First-principles data

crystal, space group, case, method, remark, result, measured
orthorhombic Rb2PdCl3I (110), Amm2, 6.2 Å film, sX-LDA, -, theoretical Eg (direct) 2.396 eV, -
monoclinic YGaI4, C2/m, "sheet, 3 layers", HISS, -, theoretical Eg (direct) 2.206 eV; directional harmonic mean hole mass ⟨1/mh*⟩⁻¹ 0.491 m_e, -
Na2Li2PbSb2, -, "(10-11) film, about 8 Å thick (on the ordered crystal's own axes), with Cu for the outermost Li", HSEsol, -, theoretical Eg (direct) 0.854 eV, -
Cu2CdGeS3Te, Cm, "(010) surface, 7.9 Å film", DFT (PBEsol), -, theoretical Eg (direct) 1.445 eV, -
orthorhombic BaCaHgBi2 (010), Cmc2_1, 9.3 Å film, hybrid DFT (HSE06), -, theoretical Eg (direct) 0.386 eV, -
monoclinic MgZn4Se4Te (010), Cm, 4.1 Å film, DFT (r2SCAN), -, theoretical Eg (direct) 3.055 eV, -
IrPTe, P213, "(001) surface, 9.0 Å film", HISS, -, theoretical Eg (direct) 1.025 eV, -
monoclinic Hf2S3Se, P2_1/m, "sheet, 3 layers", r2SCAN+rVV10, -, theoretical Eg (direct) 1.228 eV, -
trigonal Mg2Cd2S3Te (11-20), P3m1, 4.2 Å film, DFT (r2SCAN), -, theoretical Eg (direct) 3.117 eV, -
trigonal CdZn2S2Te (11-20), P3m1, 10.2 Å film, DFT (PBEsol), -, theoretical Eg (direct) 1.359 eV, -
monoclinic Hf2SnSSe5, Cm, "sheet, 2 layers", HISS, -, theoretical Eg (direct) 1.748 eV, -
orthorhombic MgSi2O5 (001), Cmcm, 19.2 Å film, hybrid DFT (HSE06), -, theoretical Eg (direct) 5.353 eV, -
In2Al3PAs4, Cm, -, HSE12, -, theoretical Eg (direct) 2.117 eV, -
Li2SeI6, R-3, -, MS0, -, theoretical Eg (direct) 2.074 eV, -
orthorhombic AgSbS2 (100), Pnma, 9.3 Å film, DFT (PBEsol), -, theoretical Eg (direct) 0.925 eV, "bulk AgSbS2 (miargyrite, monoclinic, Cc): band gap = 1.72 eV (powder, diffuse reflectance spectroscopy)"
cubic TiMnIrSn, F-43m, -, DFT (PBEsol), -, theoretical Eg (direct) 0.223 eV, -
hexagonal SrZnOTe (11-20), P6_3mc, 10.4 Å film, r2SCAN+D4, -, theoretical Eg (direct) 2.833 eV, -
Ga2NP, -, "(110) film, about 9 Å thick (on the ordered crystal's own axes), with Sb for the outermost P", sX-LDA, -, theoretical Eg (direct) 1.908 eV, -
CsAgBr2, -, "(100) film, about 10 Å thick", DFT (r2SCAN), -, theoretical Eg (direct) 3.036 eV, -
orthorhombic Cu2GeS3 (010), Imm2, 22.1 Å film, DFT (r2SCAN), doubtful: the gap is so narrow that the bands may be crossed or inverted, theoretical Eg (direct) 0.055 eV, bulk Cu2GeS3 (Cc): band gap = 1.59 eV (exciton photoluminescence)
monoclinic Ba2PdPH (100), P2_1/m, 13.0 Å film, N12-SX, -, theoretical Eg (direct) 0.483 eV, -
trigonal In4PAsSb2 (11-20), P3m1, 4.4 Å film, hybrid DFT (HSE06), -, theoretical Eg (direct) 2.230 eV, -
orthorhombic MgCdZnS3 (010), Imm2, 7.9 Å film, DFT-LDA, -, theoretical Eg (direct) 2.113 eV, -
CaHgI2, R-3m, "(11-20) surface, 15.4 Å film", hybrid DFT (HSE06), -, theoretical Eg (direct) 3.971 eV, -